DFT results

According to PBEsol, HgTiO3 (space group R-3c, rhombohedral) (uniaxially strained by +1% along [1-100]) has a cell volume per atom of 11.4 Å3/atom.
At the LDA level, Mg3S2Se (space group P-3m1, trigonal) ((11-20) plane strained biaxially by +2%) shows a cell volume per atom of 18.3 Å3/atom.
As measured, unstrained BN (F-43m) has a volume of 5.91 Å³/atom (diffraction). According to non-SCC DFTB (tight binding), wurtzite BN ((10-10) plane strained biaxially by -3%) has a cell volume per atom of 6.0 Å3/atom.
At the PET-OMat-S (machine-learned potential) level, CSi4 (space group Imma, orthorhombic) shows a cell volume per atom of 15.9 Å3/atom.
At the r2SCAN level, Mn3Co2NiPb6 (space group Cmmm) (remark: doubtful) shows a cell volume per atom of 21.4 Å3/atom.
Experiment gives TiO2 (P42/mnm) a volume of 10.41 Å³/atom (diffraction). According to PBEsol, TiO2 (space group Pnma, orthorhombic) has a cell volume per atom of 16.6 Å3/atom.
According to Stillinger-Weber (force field), Cd2Hg2SeTe3 (space group R3m) has a cell volume per atom of 32.3 Å3/atom.
In experiments on InP (F-43m), the volume is 25.03 Å³/atom (diffraction). According to GFN1-xTB (tight binding), wurtzite InP (space group P63mc) has a cell volume per atom of 26.7 Å3/atom.
Measurements on unstrained Mo2N (I41/amd) find a volume of 11.76 Å³/atom (diffraction). According to PBE, Mo2N (space group R-3m) (-2.25% biaxial strain in the (0001) plane) has a cell volume per atom of 11.8 Å3/atom.
At the PBEsol level, SnSi3 (space group Fmm2, orthorhombic) ((010) plane strained biaxially by -1.5%) shows a cell volume per atom of 24.1 Å3/atom.
According to MACE-MPA-0 (machine-learned potential), TaNbMo2Co8 (space group P3m1, trigonal) (uniaxially strained by +2% along [1-100]) has a cell volume per atom of 12.6 Å3/atom.
According to MACE-MPA-0 (machine-learned potential), ScBi3O6 (space group P-3m1, trigonal) has a cell volume per atom of 16.7 Å3/atom.
According to PBE, ZrTiTa2Ir4Si4 (space group Pm, monoclinic) ((001) plane strained biaxially by -2%) has a cell volume per atom of 14.8 Å3/atom.
At the PET-OMAD-S (machine-learned potential) level, HfTi3N4 (space group C2/m, monoclinic) ((100) plane strained biaxially by -2%) shows a cell volume per atom of 9.6 Å3/atom.
According to PBEsol, Y2Fe2O3S3 (space group P-4m2, tetragonal) has a cell volume per atom of 14.8 Å3/atom.
According to SevenNet-0+D3(BJ) (machine-learned potential), SnSiN2O (space group Cc) has a cell volume per atom of 15.1 Å3/atom.
According to PBE, Zn2Ni3O5 (space group R-3m, rhombohedral) (spin-unpolarized) has a cell volume per atom of 9.5 Å3/atom.
According to optB88-vdW, Pb2ZrTaO6 (space group P4/mmm) (at 12 GPa) has a cell volume per atom of 13.4 Å3/atom.
As measured, unstrained Ge (Fd-3m) has a volume of 22.63 Å³/atom (diffraction). According to PBE, 4H-Ge ((0001) plane strained biaxially by -1.2%) has a cell volume per atom of 23.5 Å3/atom.
At the PBEsol level, Al3PAs2 (space group Imm2, orthorhombic) shows a cell volume per atom of 22.1 Å3/atom.
At the PBE level, CoCu2Ag (space group P2/m, monoclinic) shows a cell volume per atom of 13.3 Å3/atom.
According to MACE-MPA-0 (machine-learned potential), CuIn2Sn2 (space group C2/c, monoclinic) (uniaxially strained by -3% along [010]) has a cell volume per atom of 23.9 Å3/atom.
Experimentally, GaP (F-43m) has a volume of 20.24 Å³/atom (diffraction). According to GFN1-xTB (tight binding), wurtzite GaP (space group P63mc, hexagonal) has a cell volume per atom of 22.5 Å3/atom.
In the lab, unstrained MgO (Fm-3m) shows a volume of 9.34 Å³/atom (296 K, diffraction). According to PBE, MgO (space group Fm-3m) (+1.5% biaxial strain in the (111) plane) has a cell volume per atom of 9.9 Å3/atom.